First-principles data

Au5Cu3 in P4/mmm; r²SCAN; volume: 15 Å³/atom
half-Heusler SnAuSc; PET-OMat-S (machine-learned potential); volume: 23 Å³/atom [experimental value: volume = 22.04 Å³/atom (diffraction)]
orthorhombic Al<sub>3</sub>Ga<sub>2</sub>P<sub>5</sub> in Imm2; PBEsol; volume: 20 Å³/atom
InAl2PAs2 in P3m1, -1% uniaxial strain along [0001]; GFN1-xTB (tight binding); volume: 23 Å³/atom
yavapaiite-type HfBaP<sub>2</sub>O<sub>8</sub>; HSE06; volume: 15 Å³/atom
rhombohedral Zn<sub>5</sub>SSe<sub>2</sub>Te<sub>2</sub> in R3m; LDA; volume: 19 Å³/atom
orthorhombic PbCr<sub>5</sub> in Cmmm; r²SCAN (remark: doubtful: it relaxed to a cell whose proportions differ from the given one's by over 8%); volume: 16 Å³/atom
trigonal Fe<sub>5</sub>ZrO<sub>3</sub> in P31m; PBEsol; volume: 11 Å³/atom
cubic W<sub>3</sub>Te in Pm-3n; PBEsol; volume: 17 Å³/atom
monoclinic PbTlKI<sub>4</sub> in Cm; AM05; volume: 44 Å³/atom
rhombohedral Ge<sub>3</sub>BiGaTe<sub>6</sub> in R3m; r²SCAN+rVV10; volume: 29 Å³/atom
monoclinic TaLaCaSrO<sub>6</sub> in Cm; PBEsol; volume: 14 Å³/atom
monoclinic Zr<sub>4</sub>S<sub>5</sub>Se<sub>3</sub> in Pm; BEEF-vdW; volume: 26 Å³/atom
cubic Ni<sub>3</sub>W in Pm-3n; PET-OMat-S (machine-learned potential); volume: 12 Å³/atom
tetragonal InKS<sub>2</sub> in I-4m2; PBEsol; volume: 25 Å³/atom [experimental value: InKS2 (C2/c): volume = 27.91 Å³/atom (diffraction)]
orthorhombic Al<sub>5</sub>N<sub>3</sub>O<sub>3</sub> in Pmm2; r²SCAN; volume: 11 Å³/atom